Calculated properties

Sr2TeCl2 in P-3m1 by r2SCAN+rVV10 → energy gain upon hole self-trapping 0.18 eV, self-trapped hole (STH) level above E_v 0.67 eV
WS2: monolayer WS2 with 4 O added and 1 S removed, structure e621c4 by our DFT code (PBEsol) → net change in energy since the start -0.82 eV
Ca3Pd13Sb2 in Cmmm by DFT (r2SCAN) → mass density 8.66 g/cm3, formation energy with respect to competing phases -2 meV atom⁻¹, total density of states (TDOS) at E_F 0.47 per eV per atom
450 °C-annealed ZnSe with a ZnS content of 42% and sodium doping of 10^20.47 cm⁻³ (growth conditions: 1000 °C, anion share 0.22, 10^0 bar hydrogen) by VASP (PBEsol with hybrid band edges) (remark: hydrogen from H2 or its compound with the anion, whichever gives it the lower chemical potential) → log₁₀(compensating charge density/cm⁻³) 19.32, dopant chemical potential relative to saturation 0.432 eV
RhTeI in Pmmn by r2SCAN+rVV10 → exfoliation energy 18.4 meV/Å^2
Ra2Pt2H in P-6m2, (11-22) surface by DFT (r2SCAN) → surface energy per unit area 0.66 J/m²
Sc2In4N in Amm2 by DFT (r2SCAN) → average volume per atom 20.3 A^3/atom
L12 HoAl3 by DFT (r2SCAN) → average volume per atom 18.8 A^3/atom; vs lab value: HoAl3 (R-3m): volume 18.98 Å³/atom (diffraction)
hexagonal (2H) AlGaN2 of thickness 10 µm and dopant concentration 2·10¹⁶ cm⁻³ by Quantum ESPRESSO (PBE) → V_BR 1300 V, log₁₀ J_tun at breakdown -4.00 A/cm², e⁻ drift velocity at breakdown 0.958 10⁷ cm/s
SrNdGaO4 in I4mm by DFT (r2SCAN) (remark: 4f levels left out) → computed bandgap energy 4.03 eV
Ge in the Cu matrix at −0.8 GPa and a temperature of 550 °C by VASP (PBE) (remark: positive pressure is hydrostatic tension) → binding energy between a solute atom and a vacancy 0.295 eV, solute–vacancy exchange barrier 0.478 eV, log₁₀ solute diffusivity (cm²/s) -12.09
Ni2ZrAl(331) slab in Fm-3m, NSP calculation by DFT (PBE) → surface energy per unit area 1.85 J/m²
10 µm of 3C-BP, doped to 7e15 cm⁻³ by VASP (PBE) → V_BR 192 V, E_max at breakdown 0.720 MV/cm, electric field F at α_e = 10⁴ cm⁻¹ 0.759 MV/cm
Mg-doped GaAs (10^17.05 cm⁻³) grown at 800 °C with an anion share of 0.7 by VASP (PBEsol with hybrid band edges) → log10 p (cm^-3) 17.02, log₁₀(compensating charge density/cm⁻³) 15.17, dopant chemical potential relative to saturation -0.716 eV
CsPt2Zn2 in I4/mmm by r2SCAN+rVV10 → mass density 10.32 g/cm3, formation energy with respect to competing phases 337 meV atom⁻¹, energy of cohesion 3.44 eV per atom, total density of states (TDOS) at E_F 0.30 per eV per atom
GaN: GaN with 1 C, 1 Mg and 1 H added, and 1 Ga and 2 N removed, structure 9ba605 by our DFT code (PBEsol) → net change in energy since the start -1.60 eV